According to AM05, NiTiHf (Pnma, #62) has a density of states within about 0.4 eV of the Fermi level of 1.007 states/eV per atom.

At the DFT (PBEsol) level, a neutral Fe antisite on the Ir site (site 3 of 7) in Ir13Fe3 (Amm2, #38) (32-atom cell) shows a density of states within about 0.4 eV of the Fermi level of 1.087 states/eV per atom, a spin polarisation near the Fermi level of 1.88 %, a net spin moment of the cell of 15.39 μB and a largest spin moment on one atom of 2.462 μB.

At the rVV10 level, VWS2Se2 (Pm, #6) shows a density of states within about 0.4 eV of the Fermi level of 0.277 states/eV per atom, a spin polarisation near the Fermi level of -34.69 % and a largest spin moment on one atom of 0.806 μB.

At the vdW-DF-cx level, SnW3 (Pm-3n, #223) shows a density of states within about 0.4 eV of the Fermi level of 0.514 states/eV per atom.

According to DFT (r2SCAN), Bi replacing Ta in Sn4TaTi (I4/mcm, #140) (1 in 4) has a density of states within about 0.4 eV of the Fermi level of 0.580 states/eV per atom.

According to hybrid DFT (HSE06), a neutral Sr vacancy in SrAg2GaSn (Imm2) (25-atom cell) has a density of states within about 0.4 eV of the Fermi level of 0.327 states/eV per atom.

At the BEEF-vdW level, Fe replacing Nb in Mo2NbTaS8 (Pmm2, #25) (1 in 4) shows a density of states within about 0.4 eV of the Fermi level of 0.267 states/eV per atom.

At the DFT (r2SCAN) level, Au4Co4TiHf7 (Cm, #8) shows a density of states within about 0.4 eV of the Fermi level of 0.605 states/eV per atom and an energy of mixing from Hf2CoAu and Ti2CoAu in the P21/m structure of 7.531 meV/atom.

According to DFT (PBEsol), La2Cu2Ga (P4/mbm) has a density of states within about 0.4 eV of the Fermi level of 0.752 states/eV per atom.

According to TM, W replacing Ti in IrTi3Zr2 (R-3m, #166) (1 in 12) has a density of states within about 0.4 eV of the Fermi level of 1.120 states/eV per atom.

According to hybrid DFT (HSE06), Co2Fe (P-3m1, #164) (remark: doubtful: the run may have ended in a false, metastable or unconverged electronic or spin state) has a density of states within about 0.4 eV of the Fermi level of 0.356 states/eV per atom and a spin polarisation near the Fermi level of -38.89 %.

According to hybrid DFT (HSE06), a neutral vacancy on the Mg sublattice (12-fold site) in Zn4Mg8Sr (C2/m, #12) (26-atom cell) has a density of states within about 0.4 eV of the Fermi level of 0.347 states/eV per atom.

At the v2-sregTM level, As replacing Se (next to 1 Mo and 2 Ti) in a sheet of MoTiSe4 (4.17% As) shows a density of states within about 0.4 eV of the Fermi level of 0.558 states/eV per atom.

At the DFT (PBEsol) level, a neutral vacancy on the As sublattice (4-fold site) in Pt2BaAs2 (I4/mmm, #139) (30-atom cell) shows a density of states within about 0.4 eV of the Fermi level of 0.456 states/eV per atom.

According to r2SCAN+rVV10, Ni replacing Pd in PdFeLa2O6 (R-3, #148) (1 in 4) (remark: not the ground state) has a density of states within about 0.4 eV of the Fermi level of 0.152 states/eV per atom, a spin polarisation near the Fermi level of -62.31 %, a net spin moment of the cell of 19.97 μB and a largest spin moment on one atom of 3.814 μB.

At the DFT (PBEsol) level, a neutral vacancy on the Sc sublattice (next to 12 Al, 1 Hf and 3 Sc) in Al8HfSc3 (P3m1, #156) (36-atom cell) shows a density of states within about 0.4 eV of the Fermi level of 0.547 states/eV per atom.

According to r2SCAN+SOC, a neutral vacancy on the Sr sublattice (3-fold site) in Bi5PtSr8 (I-4, #82) (28-atom cell) has a density of states within about 0.4 eV of the Fermi level of 0.282 states/eV per atom.

At the hybrid DFT (HSE06) level, a neutral In vacancy (site 3 of 3) in In5Al (Cmmm) (36-atom cell) shows a density of states within about 0.4 eV of the Fermi level of 0.411 states/eV per atom.

At the HISS level, a neutral Mn antisite on the Ga site (6-fold site) in Ga6Fe6Mn (Immm, #71) (26-atom cell) shows a density of states within about 0.4 eV of the Fermi level of 0.259 states/eV per atom, a spin polarisation near the Fermi level of -29.36 %, a net spin moment of the cell of 41.72 μB and a largest spin moment on one atom of 4.256 μB.

At the DFT (PBEsol) level, Ti substituting for Ta in Ta2Nb3Ru5 (P2/m) (1 in 6) shows a density of states within about 0.4 eV of the Fermi level of 0.633 states/eV per atom.

At the DFT (PBEsol) level, Mo3FeS4 (P-1) shows a density of states within about 0.4 eV of the Fermi level of 0.491 states/eV per atom, a spin polarisation near the Fermi level of -19.57 % and a largest spin moment on one atom of 2.845 μB.

At the DFT (r2SCAN) level, a neutral Ti antisite on the Ir site in RhIrTiMg (F-43m, #216) (32-atom cell) shows a density of states within about 0.4 eV of the Fermi level of 0.421 states/eV per atom.

According to DFT (r2SCAN), AlAuNiHf (P-3m1, #164) has a density of states within about 0.4 eV of the Fermi level of 0.414 states/eV per atom.

At the DFT (r2SCAN) level, Sr replacing Eu in Au5Eu (P6/mmm, #191) (1 in 6) shows a density of states within about 0.4 eV of the Fermi level of 1.197 states/eV per atom, a spin polarisation near the Fermi level of 74.33 %, a net spin moment of the cell of 35.15 μB and a largest spin moment on one atom of 6.525 μB.

At the DFT (r2SCAN) level, a neutral vacancy on the Ge sublattice in Cu2YBaGe2 (P-3m1, #164) (24-atom cell) shows a density of states within about 0.4 eV of the Fermi level of 0.390 states/eV per atom.

According to mBEEF, a neutral vacancy on the Al sublattice (11-fold site) in Al4CoIr2 (R-3m, #166) (28-atom cell) has a density of states within about 0.4 eV of the Fermi level of 0.527 states/eV per atom.

At the BEEF-vdW level, TaCo2Al (Fm-3m) shows a density of states within about 0.4 eV of the Fermi level of 0.412 states/eV per atom, a spin polarisation near the Fermi level of 23.50 % and a largest spin moment on one atom of 1.025 μB. In the lab, it shows an ordered moment of 0.75 μB (for Co).

According to hybrid DFT (HSE06), P replacing C in AlTa3C2 (P63/mmc, #194) (1 in 16) has a density of states within about 0.4 eV of the Fermi level of 0.178 states/eV per atom.

At the DFT (PBEsol) level, a neutral La antisite on the Pd site in Sn2AuPdLa (P-1, #2) (30-atom cell) shows a density of states within about 0.4 eV of the Fermi level of 0.450 states/eV per atom.

At the TM level, a neutral Zr-on-Sc antisite in ScZrZn2 (Fm-3m) (32-atom cell) shows a density of states within about 0.4 eV of the Fermi level of 0.793 states/eV per atom.

According to r2SCAN+rVV10, Sc5YS6 (C2/m, #12) has a density of states within about 0.4 eV of the Fermi level of 0.512 states/eV per atom.

At the hybrid DFT (HSE06) level, Cd substituting for Cu (next to 1 Co, 1 Cu and 6 Sn) in CoAu2Cu3Sn6 (P3m1) (1 in 9) shows a density of states within about 0.4 eV of the Fermi level of 0.352 states/eV per atom.